Calculated properties

compound	symmetry	system	expt.	functional	remark	heat of formation [eV/atom]
LiIn2GaI4	P2/m	-	-	DFT-PBEsol	-	-0.71
Ti2Ni3Si4	P-3m1	-	-	DFT-PBEsol	-	-0.46
Ti5RuFe4	P4/mmm	-	-	BEEF-vdW	-	-0.47
Ca2TiSe4	Cmmm	-	-	SevenNet-l3i5 (machine-learned potential)	-	-1.57
TiRhCoGa	F-43m	-	-	DFT-PBEsol	not the ground state	-0.69
Ta4Zr	I4/m	-	-	PET-OMat-S (machine-learned potential)	-	0.07
C12H18Cd2Cl4N6S2	P-1	-	-	MS2	doubtful: it includes the strain energy of another functional's geometry	-0.24
Hf4SnS7Se3	P3m1	-	-	rev-vdW-DF2	-	-1.38
YScZr6Cu4	I4mm	-	-	DFT-HSE06	-	-0.09
Mo4Pd3Pt	Fmm2	-	-	DFT-r2SCAN	-	-0.09
Ag2V2TiSe6	P-31m	-	-	MACE-MPA-0 (machine-learned potential)	-	-0.61
Cu3SbTe4	Pmm2	ordered Amm2 structure	-	DFT-PBEsol	-	0.02
Sn7Ge5Si2	Cm	-	-	DFT-PBEsol	-	0.06
Sn4SSe2Te	I-4m2	-	-	DFT-r2SCAN	-	-0.33
Ge5Si4C	Imm2	-	-	optPBE-vdW	doubtful: it includes the strain energy of another functional's geometry	0.24
TiMnAg6	P4/mmm	-	-	BEEF-vdW	-	0.19
ZnHgTe2	P21/m	-	-	rev-vdW-DF2	-	-0.17
Y3FeGa5	P-62m	-	-	DFT-PBEsol	-	-0.60
Mg3Zn4STe6	R3m	-	-	DFT-r2SCAN	-	-0.82
C2H7N3S2	P-1	-	-	rVV10	-	-0.04
TiSHCl	R3m	-	-	DFT-r2SCAN	doubtful: it includes the strain energy of another functional's geometry	-1.24
Cu2SnS3	Immm	-	Cu2SnS3 (Cc): formation enthalpy = -0.4557 eV/atom (powder, measured enthalpy of 2CuS + SnS reaction)	SevenNet-l3i5 (machine-learned potential)	-	-0.18
BaCaGeS4	P21/m	-	-	LAK	doubtful: it includes the strain energy of another functional's geometry	-1.68
Sc2Co2Ge3	Cmcm	-	-	DFT-HSE06	doubtful: it includes the strain energy of another functional's geometry	-0.47